{"formula": "orthorhombic Y3GaS6", "sg": "Cmc21, orthorhombic", "case": "Ge substituting for Ga, site fraction 1/4", "xc": "HSE06", "calculated largest spacing between adjacent energy levels near the Fermi level [eV]": 1.502, "calculated E_LUMO − E_HOMO [eV]": 0.720, "total spin magnetic moment of the cell [μ_B]": 1, "highest spin moment of any atom [μ_B]": 0.187, "experiment": "undoped Y3GaS6 (Cmc21): band gap 2.88 eV (powder, optical absorption edge)"}
{"formula": "NbMoCo2Si2", "sg": "Pmn21", "xc": "r2SCAN+rVV10", "near-Fermi-level density of states (DOS, window half-width ≈ 0.4 eV) [states/eV per atom]": 0.564, "E_mix (ref. NbCoSi and MoCoSi, both Pnma) [meV/atom]": -5.845}
{"formula": "Zr2Sn3S7Se3", "sg": "Cm", "case": "sheet, 1 layer", "xc": "MACE-MPA-0+D3(BJ) (machine-learned potential)", "ΔH_f [eV atom⁻¹]": -0.81}
{"formula": "cubic RhZnSb", "sg": "F-43m, cubic", "case": "Bi substituting for Sb, site fraction 1/8", "xc": "LDA", "remark": "doubtful: it includes the strain energy of another functional's geometry", "energy of substitution [eV]": 0.63}
{"formula": "tetragonal Ag7Cu", "sg": "I4/mmm, tetragonal", "case": "neutral Cu-site vacancy, periodic cell with 32 atoms", "xc": "r2SCAN", "near-Fermi-level density of states (DOS, window half-width ≈ 0.4 eV) [states/eV per atom]": 0.266}
{"formula": "Co2Zn2Ga", "sg": "P4/mbm", "case": "(100) surface, 5.9 Å film", "xc": "PBEsol", "surface formation energy [J m-2]": 1.95}
{"formula": "cubic Ca3InO", "sg": "Pm-3m, cubic", "xc": "SevenNet-0 (machine-learned potential)", "ΔH_f [eV atom⁻¹]": -1.52}
{"formula": "monoclinic LiAuP2", "sg": "Cc, monoclinic", "case": "Zn substituting for Au, site fraction 1/10", "xc": "r2SCAN", "unit-cell parameter a [angstrom]": 6.459, "lattice constant b [angstrom]": 9.671, "length of lattice vector c [angstrom]": 5.409, "⟨d⟩ from the doped site to its 2 NNs [angstrom]": 2.376, "volumetric strain based on volume per atom [%]": -0.865}